ZrSSe, 2D sheet, isotropic in-plane strain of +2% by PBE → calculated E_g^dir 1.285 eV
V3PdCu3Zn in P4mm by PET-MAD-S 1.6 (machine-learned potential) → elastic modulus C44 94.09 GPa
Cs2LiLaF6 in Fm-3m by SevenNet-0 (machine-learned potential) → polycrystalline longitudinal elastic wave velocity v_l 3.131 km s⁻¹, transverse acoustic velocity v_T in polycrystalline form 1.413 km s⁻¹, θ_D from the mean sound velocity 177.9 K
GeSi2N4 in Cc, uniaxially strained by -2% along [001] by PBEsol → lattice constant a 6.507 Å, unit cell dimension b 9.373 Å, lattice constant c 5.572 Å, crystallographic density D_x 4.374 g/cc, mean NN distance 1.745 Å, d_min(N–first shell) 1.718 Å
La2FeVS6 in Fm-3m by MACE-MPA-0 (machine-learned potential) → mean atomic volume 20.4 Å^3/atom
Sr4In2PN in Amm2, uniaxially strained by +2% along [100] by PBE → strain energy 1.920 meV/atom, uniaxial stress (tension positive) 1.015 GPa
AlNi2Cu2 in R-3m by PBEsol → heat of formation -0.13 eV atom⁻¹
4H-zinc selenide in P6_3mc by RPBE → calculated electronic band gap 1.19 eV; vs measured: ZnSe (zincblende, F-43m): band gap 2.67 eV
SrSn3O4 in Cm by HSE06@PBE → calculated electronic band gap 1.41 eV
titanium disulfide in P-3m1, -2.4% isotropic strain within the (0001) plane by GFN1-xTB (tight binding) (remark: doubtful: it relaxed to a cell whose proportions differ from the given one's by over 8%) → mean atomic volume 16.7 Å^3/atom; vs measured: unstrained TiS2 (P-3m1): volume 18.96 Å³/atom (diffraction)
B1 lithium chloride by PBE → calculated E_g^dir 6.284 eV; vs measured: band gap 9.4 eV
Mg3Cd3Zn2O8 in Pmm2, -3% biaxial strain in the (001) plane by PBE → mean atomic volume 11.0 Å^3/atom
nitratine (sodium nitrate), +1.2% isotropic strain within the (0001) plane by PBEsol → frequency of the lowest Γ-point optical mode (negative values denote imaginary frequencies) 70.00 1/cm, ε_∞ (isotropic average) 2.275, directionally averaged long-wavelength refractive index 1.508, double refraction (n_e − n_o) -0.231; vs measured: unstrained NaNO3 (R-3c): size of the birefringence 0.25 (single crystal, green light, optically negative); unstrained NaNO3 (nitratine, R-3c): refractive index 1.5 (at 589 nm, mean refractive index)
Ru3Pt in Pmm2 by PBEsol → DOS near E_F (about ±0.2 eV) 1.069 states/eV per atom, average v_F 3.872 10⁵ m/s
vanadium disulfide in P-3m1 by PBE+D3(BJ) → crystallographic density D_x 3.990 g/cc, mean NN distance 2.332 Å, lattice constant a 3.140 Å, lattice constant c 5.608 Å, minimum distance from V to any other atom 2.332 Å; vs measured: a = 3.221, c = 5.755 Å (octahedral coordination)
TiO2 in Pnma, -1% biaxial strain in the (010) plane by Buckingham (force field) (remark: doubtful: it relaxed to a cell whose proportions differ from the given one's by over 8%) → strain energy 0.719 meV/atom, ⟨σ_∥⟩ (tension positive) -0.780 GPa
MnCo3 in P4/mmm, +2% isotropic strain within the (001) plane by MACE-MPA-0 (machine-learned potential) → mean atomic volume 11.7 Å^3/atom
RuNi2Si6 in P-3m1 by MACE-MPA-0 (machine-learned potential) → G_VRH 30.88 GPa, isotropic Young's modulus in the Voigt–Reuss–Hill (VRH) scheme 86.90 GPa, elastic modulus C11 184.9 GPa, elastic modulus C12 133.7 GPa, elastic modulus C13 134.3 GPa, elastic modulus C33 245.2 GPa
Co3Pd in Imm2 by PBEsol → lattice constant a 2.565 Å, unit cell dimension b 8.197 Å, lattice constant c 4.400 Å, crystallographic density D_x 10.17 g/cc, mean NN distance 2.482 Å, d_min(Pd–first shell) 2.511 Å
ZnO in F-43m by PBE (remark: doubtful) → static ε_r 12.0; vs measured: ZnO (P63mc): static permittivity 8.84 (300 K, for longitudinal acoustic mode)
HfSnS4 in P-3m1 by HSE06@PBE → calculated electronic band gap 1.80 eV
KLaSn2O6 in P4/mmm, at 2.5 gigapascals by r2SCAN → lattice constant a 4.034 Å, lattice constant c 8.131 Å, crystallographic density D_x 6.416 g/cc, mean NN distance 2.175 Å, d_min(K–first shell) 2.853 Å, largest K–ligand distance in the first coordination shell 3.045 Å
MgCdZn6O8 in Cm, -0.5% biaxial strain in the (001) plane by LDA → calculated electronic band gap 0.95 eV
wurtzite AlN in P63mc, +0.5% biaxial strain in the (0001) plane by PBEsol → mean atomic volume 10.5 Å^3/atom; vs measured: unstrained AlN (P63mc): volume 10.43 Å³/atom (diffraction)
InSc2N3 in Immm by PET-OMat-S (machine-learned potential) → bulk modulus K 179 GPa
ZnSc2GeO6 in I4/m, on the lattice of ZnGa2GeO6 by PBEsol → calculated electronic band gap 2.65 eV
Au3Sn in Pm-3m by LDA (remark: without LO-TO splitting) → highest-frequency Γ mode without LO–TO splitting 153 1/cm
ordered MoS1.5Se0.5 in P3m1 by optB88-vdW → calculated electronic band gap 0.69 eV; vs measured: MoS1.5Se0.5 (alloy, P63/mmc): optical gap 1.79 eV (1 layer, photoluminescence)
ordered W0.5Mo0.5Se2 in P-3m1, +0.5% isotropic strain within the (0001) plane by GFN1-xTB (tight binding) → calculated electronic band gap 0.95 eV; vs measured: W0.5Mo0.5Se2 (monolayer, P63/mmc): optical gap 1.65 eV (monolayer, 12 K, photoluminescence)
W2Co6P3 in Pmmn by PBE → highest spin moment of any atom 0.410 μB
HfWS3Se in P3m1 by rev-vdW-DF2 → heat of formation -1.01 eV atom⁻¹
HfSSe in P6_3mc by LDA → calculated E_g^dir 1.388 eV